Calculated properties

DFT (r2SCAN) gives Ba$_4$BiSb (I4mm) (biaxial ε$_∥$ = -1%, (001) plane) a unit-cell parameter a of 5.226 Å, a lattice constant c of 19.23 Å, a density of 5.564 g cm⁻³, a mean distance to the closest neighbouring atom of 3.599 Å, a shortest Sb–neighbor distance in the first coordination shell of 3.567 Å and a longest Sb bond length in the first coordination shell of 3.797 Å.

PBE+U gives K2Ta4Cr2O13 (C2/m) a unit-cell parameter a of 16.61 Å, a b-axis lattice constant of 3.949 Å, a lattice constant c of 9.723 Å and a conventional-cell β of 102.5 °.

PBE+D3(BJ) gives ice VIII (dihydrogen monoxide) (I4$_1$/amd) a unit-cell parameter a of 4.700 Å, a lattice constant c of 6.766 Å, a density of 1.601 g cm⁻³, a mean distance to the closest neighbouring atom of 0.991 Å, a shortest H–neighbor distance in the first coordination shell of 0.991 Å and a longest H bond length in the first coordination shell of 0.991 Å. Measurements on H2O (I41/amd) find a = 4.678, c = 6.803 Å (diffraction) and a density of 1.49 g/cm³ (ice VIII, 110 K, data reduced to 1 atm).

DFT (LDA) predicts that W$_2$MoSi$_6$ (C222) (biaxial ε$_∥$ = -1.2%, (010) plane) has a unit-cell parameter a of 4.506 Å, a b-axis lattice constant of 7.960 Å, a lattice constant c of 6.489 Å, a density of 9.018 g cm⁻³, a mean distance to the closest neighbouring atom of 2.519 Å and a shortest Si–neighbor distance in the first coordination shell of 2.512 Å.

PBE+D3(BJ) predicts that MoReSe$_4$ (P$\bar{6}$m2) has a unit-cell parameter a of 3.264 Å, a lattice constant c of 12.63 Å, a density of 8.521 g cm⁻³ and a mean distance to the closest neighbouring atom of 2.527 Å.

DFT (r2SCAN) gives YScSi$_2$O$_7$ (C2) (biaxial ε$_∥$ = +3.6%, (001) plane) a unit-cell parameter a of 6.958 Å, a b-axis lattice constant of 8.992 Å, a lattice constant c of 4.528 Å, a density of 3.631 g cm⁻³, a mean distance to the closest neighbouring atom of 1.735 Å and a shortest Sc–neighbor distance in the first coordination shell of 2.138 Å.

DFT-PBE predicts that chromium(III) nitride (CrN) (P$\bar{6}$m2) (biaxial ε$_∥$ = -1.2%, (11$\bar{2}$0) plane) has a unit-cell parameter a of 2.661 Å, a lattice constant c of 2.565 Å, a density of 6.907 g cm⁻³, a mean distance to the closest neighbouring atom of 1.998 Å, a shortest Cr–neighbor distance in the first coordination shell of 1.998 Å and a longest Cr bond length in the first coordination shell of 2.011 Å. In the lab, unstrained CrN (fcc, Fm-3m) shows a density of 6.14 g/cm³.

rev-vdW-DF2 gives WMoSe3Te (P3m1) a unit-cell parameter a of 3.359 Å, a lattice constant c of 26.64 Å, a density of 8.220 g cm⁻³ and a mean distance to the closest neighbouring atom of 2.579 Å.